Computed values

Compound  Space group  System  Functional  Remark  Result  measured
trigonal Sc2CS  P3m1  -  DFT-PBEsol  doubtful  directional harmonic mean hole mass ⟨1/mh*⟩⁻¹ 1.408 m_e; elastic stiffness constant C33 119.8 GPa  -
hcp Pd  P6_3/mmc  -  PET-OMAD-S (machine-learned potential)  -  V/N 14.6 Å³/atom  Pd (Fm-3m): volume 14.75 Å³/atom (diffraction)
trigonal Sn3HfSe8  P-3m1  -2.4% equibiaxial strain in (0001)  HSE06@PBE  doubtful: the step to a band edge, which was taken from another method's bands, may not hold here  computed Eg^dir 0.657 eV  -
rhombohedral ordered Mg0.5Zn0.5O  R-3m  -  HSE06@PBE  -  computed Eg^dir 4.845 eV  Mg0.5Zn0.5O (alloy, P63mc): band gap 4.5 eV (film)
HfWTi2O8  Cmm2  -  SCAN  -  maximum local spin moment 0.874 Bohr magnetons  -
Si2CGe  P3m1  -  DFT-r2SCAN  -  average DOS within approximately ±0.2 eV of the Fermi level 0.144 states/eV per atom  -
PbZn4Se5  R3m  -  DFT-PBEsol  -  heat of formation -0.55 eV per atom  -
LaSiGeTaO8  I-4m2  -0.75% biaxial strain in the (100) plane  DFT-PBEsol  doubtful  conduction-band effective mass 1.99 m_e  -
cubic double perovskite NbYBa2O6  -  +1.5% equibiaxial strain in (110)  DFT-PBE  -  energy relative to the unstrained structure 4.924 meV atom⁻¹; average in-plane stress (tensile positive) 3.535 GPa  -
rhombohedral PbGePAs  R3m  -  PBE+D3(BJ)  -  computed Eg^dir 0.394 eV  -
tetragonal VO2  I4/m  under 15 GPa  SevenNet-0 (machine-learned potential)  -  V/N 11.0 Å³/atom  VO2 (P21/c) at ambient pressure: volume 9.79 Å³/atom (diffraction)
Pb2ZrTiO6  P4mm  +1.6% uniaxial strain along [100]  PET-OMat-S (machine-learned potential)  -  V/N 14.3 Å³/atom  -
monoclinic W3VS2Se6  Pm  -  GFN1-xTB (tight binding)  -  average DOS within approximately ±0.4 eV of the Fermi level 0.366 states/eV per atom; Hill shear modulus 31.06 GPa; VRH Young's modulus 77.41 GPa  -
NaLiSe2  P3m1  -  DFT-r2SCAN  -  V/N 22.6 Å³/atom  -
Pb3CdS4  R-3m  +3% biaxial strain in the (0001) plane  DFT-PBE  -  strain perpendicular to the (0001) plane -3.026 %  -
rock-salt InN  -  -  DFT-PBE  -  V/N 12.9 Å³/atom  InN (P63mc): volume 15.39 Å³/atom (diffraction)
Au3NiSn4  P-3m1  -  MACE-MPA-0 (machine-learned potential)  without LO-TO splitting  highest Γ-point phonon frequency 208 cm^-1  -
tetragonal CuBa2Sc2O6  I4/mmm  -  LDA+U  -  computed Eg 0.00 eV  -
trigonal ordered Sn0.5Si1.5GeC  P3m1  -  DFT (LDA)  -  average DOS within approximately ±0.2 eV of the Fermi level 0.204 states/eV per atom  -
trigonal FeMnSe2  P-3m1  uniaxial [0001] strain of -1.6%  DFT-PBE  doubtful  average DOS within approximately ±0.2 eV of the Fermi level 0.419 states/eV per atom; spin polarisation of the electronic states near the Fermi level 44.31 %  -
AlSb  -  -  PBE+D3(BJ)  -  Poisson's ratio (Voigt–Reuss–Hill average) 0.271; empirical Vickers hardness estimate 4.453 GPa; longitudinal sound velocity vl (polycrystalline) 4.698 km/s; isotropic aggregate VS 2.632 km/s; elastic Debye temperature θD 283.9 K  Poisson's ratio 0.33 (zincblende), Knoop hardness 413 kgf/mm² (zincblende, 300 K), longitudinal speed of sound 4.85 km/s (298 K), transverse speed of sound 2.84 km/s, Debye temperature 292 K (referred to 0 K)
ErNi4Al8  I4/mmm  -  DFT-PBE  -  a-axis lattice constant 8.570 Å; c lattice constant 5.083 Å  -
tetragonal MgNaSb  P4/nmm  ε_biax = -3.6% in the (001) plane, all other strains zero  PBE+D4  doubtful: the cell isn't fully relaxed  energy relative to the unstrained structure 46.92 meV atom⁻¹; average in-plane stress (tensile positive) -3.231 GPa  -
antifluorite Mg2Ge  -  -  LAK  -  V/N 21.7 Å³/atom  -